Benchmark for C4H4KN3O5 (P21/c)

Volume: calculated: r2SCAN+rVV10 10.61 Å³/atom | measured: 11.17 Å³/atom (298 K, diffraction)